Computed values

ZnCs2BrF3 (space group #99) by r2SCAN+rVV10 -> V/N 23.0 Å³ per atom
intermetallic ScNiGa3 (space group #221) by DFT-r2SCAN -> V/N 17.6 Å³ per atom
yttrium rhenium boride (Y3ReB7) (space group #63) by r2SCAN+rVV10 -> V/N 11.8 Å³ per atom; vs observed: volume 11.86 Å³/atom (diffraction)
magnesium vanadium nitride (Mg2VN3) (space group #9) by DFT-r2SCAN -> V/N 11.3 Å³ per atom
intermetallic NaSn5 (space group #47) by DFT-r2SCAN -> V/N 26.8 Å³ per atom
Li2HgGeSe4 (space group Pmn21) by DFT-r2SCAN -> V/N 24.9 Å³ per atom
lithium beryllium antimonide (LiBeSb) (space group #216) by DFT-PBEsol -> V/N 16.5 Å³ per atom; vs observed: LiBeSb (P63mc): volume 16.78 Å³/atom (diffraction)
intermetallic NaMgPb (space group #189) by DFT-PBE -> V/N 26.9 Å³ per atom
intermetallic LiCdGa (space group #62) by DFT-PBEsol -> V/N 17.2 Å³ per atom
Nb2NF7 (space group #12) by r2SCAN+D4 -> V/N 15.4 Å³ per atom
(C4H5O2N3)(NH3) (space group #1) by HSE06+D3 -> V/N 8.8 Å³ per atom
lanthanum gold antimonide (LaAuSb2) (space group #129) by DFT-r2SCAN -> V/N 26.6 Å³ per atom; vs observed: volume 25.66 Å³/atom (diffraction)
zirconium phosphide (Zr8P7) (space group #212), spin-unpolarized by DFT-r2SCAN -> V/N 19.4 Å³ per atom
thallium copper tin telluride (TlCuSn4Te5) (space group #82) by DFT-r2SCAN -> V/N 31.6 Å³ per atom
cesium lithium niobium sulfide (Cs2LiNbS4) (space group #5) by DFT-r2SCAN -> V/N 32.7 Å³ per atom; vs observed: Cs2LiNbS4 (P-1): volume 30.37 Å³/atom (diffraction)
Zn2SeIBr (space group #44) by HSE06+D3 -> V/N 27.6 Å³ per atom